RhPb (P6/mmm): theory against experiment

Lattice constant c
- calculated, r²SCAN+rVV10: 4.436 Å
- calculated, OFR2: 4.45 Å
- calculated, revPBE: 4.547 Å
- calculated, r2SCAN meta-GGA: 4.468 Å
- calculated, BEEF-vdW: 4.557 Å
- calculated, optB88-vdW: 4.511 Å
- calculated, DFT (PBE): 4.519 Å
- calculated, HSE06 hybrid DFT: 4.436 Å
- calculated, AM05: 4.451 Å
- calculated, revTPSS: 4.46 Å
- calculated, PBE0: 4.447 Å
- calculated, DFT (PBEsol): 4.44 Å
- calculated, vdW-DF-cx: 4.457 Å
- calculated, DFT-LDA: 4.4 Å
- expt.: 4.428 Å (CoSn type, X-ray diffraction)

Volume
- calculated, DFT (PBEsol): 20.56 Å³/atom
- calculated, MACE-MPA-0 (a learned potential that was trained on PBE), at its own relaxed structure and not DFT's: 21.55 Å³/atom
- calculated, BEEF-vdW: 22.17 Å³/atom
- calculated, DFT-LDA: 20.05 Å³/atom
- calculated, r²SCAN0: 20.36 Å³/atom
- calculated, HSE06 hybrid DFT: 20.61 Å³/atom
- calculated, DFT (PBE): 21.57 Å³/atom
- calculated, PET-OMat (a learned potential that was trained on PBE), at its own relaxed structure and not DFT's: 21.56 Å³/atom
- calculated, PBE+D3: 20.85 Å³/atom
- calculated, r2SCAN meta-GGA: 20.96 Å³/atom
- calculated, MS2: 20.52 Å³/atom
- calculated, r²SCAN+D4: 20.73 Å³/atom
- calculated, optB88-vdW: 21.59 Å³/atom
- calculated, AM05: 20.54 Å³/atom
- expt.: 20.61 Å³/atom (diffraction)

Lattice constant a
- calculated, revTPSS: 5.66 Å
- calculated, DFT-LDA: 5.619 Å
- calculated, r²SCAN+D4: 5.686 Å
- calculated, revPBE: 5.786 Å
- calculated, r²SCANh: 5.683 Å
- calculated, vdW-DF2: 5.973 Å
- calculated, r2SCAN meta-GGA: 5.707 Å
- calculated, PBE0: 5.673 Å
- calculated, optB86b-vdW: 5.707 Å
- calculated, DFT (PBE): 5.752 Å
- calculated, RPBE: 5.8 Å
- calculated, DFT (PBEsol): 5.661 Å
- calculated, rVV10: 5.813 Å
- calculated, HSE06 hybrid DFT: 5.673 Å
- expt.: 5.678 Å (CoSn type, X-ray diffraction)

Formation energy
- calculated, PET-OMATPES (a learned potential that was trained on r²SCAN), at its own relaxed structure and not DFT's: -0.14 eV/atom
- calculated, PBE+D3: -0.043 eV/atom
- calculated, PET-MAD (a learned potential that was trained on r²SCAN), at its own relaxed structure and not DFT's: -0.149 eV/atom
- calculated, r²SCANh: -0.24 eV/atom
- calculated, DFT (PBE): -0.067 eV/atom
- calculated, r2SCAN meta-GGA: -0.147 eV/atom
- calculated, HSE06 hybrid DFT: -0.292 eV/atom
- calculated, HSE06+D3: -0.284 eV/atom
- calculated, BEEF-vdW, with its ensemble's spread: -0.045 eV/atom
- calculated, RPBE: -0.064 eV/atom
- calculated, DFT (PBEsol): -0.072 eV/atom
- calculated, PBE0: -0.332 eV/atom
- calculated, revPBE: -0.063 eV/atom
- calculated, r²SCAN+D3: -0.138 eV/atom
- expt.: -33 kJ/mol, or -0.171 eV/atom (formation enthalpy, high-temperature direct synthesis calorimetry)